DFT results

Formula & Symmetry & Case & Theory & Remark & Result & observed \\
\hline
tetragonal AuAg2 & I4/mmm, tetragonal & neutral Ag antisite on the Au site, 27 atoms/cell & r²SCAN+SOC & - & D(E) averaged from about 0.4 eV below to about 0.4 eV above EF 0.270 states/eV per atom & - \\
triclinic PdSe6I2 & P-1, triclinic & 2D form, 3-layer stack & DFT-LDA & - & electron affinity 4.74 eV & - \\
tetragonal In8P3Sb5 & P4mm, tetragonal & S substitutional on P (site 1 of 3), substituted fraction x = 1/6 & r²SCAN & - & D(E) averaged from about 0.4 eV below to about 0.4 eV above EF 0.359 states/eV per atom & - \\
tetragonal Nb3Si2 (100) surface & P4/mbm, tetragonal & d_slab = 6.7 Å & r²SCAN & - & D(E) averaged from about 0.2 eV below to about 0.2 eV above EF 0.987 states/eV per atom & - \\
tetragonal calcium difluoride & P4_2/mnm, tetragonal & - & HSE & - & bulk modulus K 67 GPa & CaF2 (Fm-3m): bulk modulus 84 GPa \\
tetragonal Cs2La2Bi2S & I4/mmm, tetragonal & - & HSE & - & D(E) averaged from about 0.4 eV below to about 0.4 eV above EF 0.307 states/eV per atom & - \\
tetragonal YPtZnAl2 (100) surface & I4mm, tetragonal & d_slab = 10.2 Å & GGA-PBEsol & - & specific surface energy 1.55 J/m² & - \\
tetragonal CoAg2Cu2 (001) surface & I4/mmm, tetragonal & d_slab = 9.0 Å & GGA-PBEsol & - & calculated bandgap energy 0.00 eV & - \\
orthorhombic InGaAlP3 (110) surface & Cmc2_1, orthorhombic & d_slab = 7.7 Å & r²SCAN+D3(BJ) & - & VBM depth below vacuum 5.76 eV & - \\
Cd2HgO3 & Imm2 & - & r²SCAN & - & unit cell dimension a 3.618 Å; b 10.88 Å; cell parameter along the c axis 5.112 Å; ρ 7.813 g/cc; mean nearest-neighbor separation 2.202 Å; minimum nearest-neighbour distance 2.188 Å & - \\
CaPtAs & P-6m2 & (11-20) surface, 6.3 Å film & DFT-LDA & - & D(E) averaged from about 0.2 eV below to about 0.2 eV above EF 0.807 states/eV per atom & - \\
Ti6Co7 & R-3m & (10-11) surface, 12.1 Å film & r²SCAN & doubtful & D(E) averaged from about 0.2 eV below to about 0.2 eV above EF 0.976 states/eV per atom; spin polarization near the Fermi level -31.95 % & - \\